First-principles data

Formula, Space group, System, Method, Remark, Result, experimental value
In5PAs4, R3m, -, PET-OMAD-S+D3(BJ) (machine-learned potential), -, G_Hill 26.02 GPa; E_VRH 68.26 GPa; elastic tensor component C11 102.0 GPa; elastic tensor component C12 42.55 GPa; elastic tensor component C13 36.03 GPa; elastic tensor component C33 110.2 GPa, -
orthorhombic Ca₂SiS₄ (calcium thiosilicate), Ama2, -, PET-OMat-S (machine-learned potential), -, formation enthalpy -1.5 eV/atom, -
tetragonal CuIn₂AsSe₂, I4̄m2, "ε_biax = +3% in the (001) plane, all other strains zero", DFT-r2SCAN, -, lowest zone-centre optic mode frequency (negative when imaginary) 49.53 cm⁻¹, -
In2Al5Sb4As3, R3m, at 3 GPa, DFT-HSE06, -, volumetric change -4.522 %, -
orthorhombic Ti-Mo-Cu compound Ti₄Mo₃Cu, Pmmm, -, r2SCAN+rVV10, -, mean atomic volume 15 Å³ per atom, -
FeSi2, P4/mmm, "-2.4% biaxial strain in the (001) plane, other dimensions held", PET-OMat-S (machine-learned potential), -, elastic strain energy 19.40 meV atom⁻¹; mean in-plane stress (negative in compression) -10.96 GPa, -
tetragonal Al₄AsSb₃, P4̄m2, uniaxial strain ∥ [100]: -1%, PET-MAD-S 1.6 (machine-learned potential), -, mean atomic volume 28 Å³ per atom, -
Pb3Bi2S6, R-3m, -, SCAN+rVV10, -, harmonic mean of the directional hole effective masses 1.613 mₑ, -
tetragonal InBN₂, P4̄m2, -1.5% biaxial strain parallel to (110), r2SCAN+rVV10, -, elastic strain energy 5.531 meV atom⁻¹; mean in-plane stress (negative in compression) -5.904 GPa, -
trigonal Hf-Pt compound Hf₃Pt₂, P3̄m1, -, DFT-HSE06, -, lowest zone-centre optic mode frequency (negative when imaginary) 51.57 cm⁻¹, -
tetragonal silver copper vanadium selenide (AgCu₂VSe₄), P4̄2m, -, DFT-r2SCAN, without LO-TO splitting, highest-frequency Γ mode without LO–TO splitting 340 cm⁻¹, -
rhombohedral Sn₂BiSbTe₅, R3m, -, r2SCAN+rVV10, -, formation enthalpy -0.2 eV/atom, -
triclinic scandium copper oxide (Sc₃CuO₆), P1̄, -, DFT-r2SCAN, -, lowest zone-centre optic mode frequency (negative when imaginary) 154.9 cm⁻¹, -
tetragonal AlNbO₄ (aluminium niobate), I4̄m2, -2% biaxial strain parallel to (001), DFT-r2SCAN, -, elastic strain energy 10.58 meV atom⁻¹; mean in-plane stress (negative in compression) -7.280 GPa, -
orthorhombic WSnO₄, -, +1% biaxial strain parallel to (001), PET-OMat-S (machine-learned potential), without LO-TO splitting, highest-frequency Γ mode without LO–TO splitting 894 cm⁻¹, "unstrained WSnO4 (Pnna): highest zone-centre phonon = 778 cm⁻¹ (powder, micro-Raman spectroscopy)"
cubic Hg-Sn compound HgSn, Pm3̄m, -, DFT-PBEsol, without LO-TO splitting, highest-frequency Γ mode without LO–TO splitting 74 cm⁻¹, -
GaAl3AsSb3, Amm2, at 2 GPa, PBE0, -, mean atomic volume 27 Å³ per atom, -
HfZrSnS6, R3, -, rVV10, doubtful: the gap is so narrow that the bands may be inverted, me* 0.61 mₑ, -
PdPtAgGa, I4/mmm, -, r2SCAN+SOC, -, density of states within about 0.2 eV of the Fermi energy 0.263 states/eV per atom, -
orthorhombic CsO (cesium peroxide), Cmce, "+2.25% strain along the [010] axis, no transverse cell relaxation", DFT-r2SCAN, -, average nearest-neighbor distance 2.236 Å; shortest O–neighbor distance in the first coordination shell 1.496 Å; d_max from O to its first coordination shell 1.496 Å, -
Au3Ag3Al2, P-62m, -, DFT-r2SCAN, -, mean atomic volume 17 Å³ per atom, -
tetragonal YInO₂S, P4mm, -, DFT (LDA), doubtful, harmonic mean of the directional hole effective masses 0.665 mₑ, -
trigonal LiAlS₂ (lithium aluminum disulfide), P3̄m1, -, PET-MAD-S 1.6 (machine-learned potential), without LO-TO splitting, highest-frequency Γ mode without LO–TO splitting 506 cm⁻¹, -
monoclinic Mo₃S₄Se₂, Cm, -, rVV10, -, computed electronic band gap 0.0 eV, -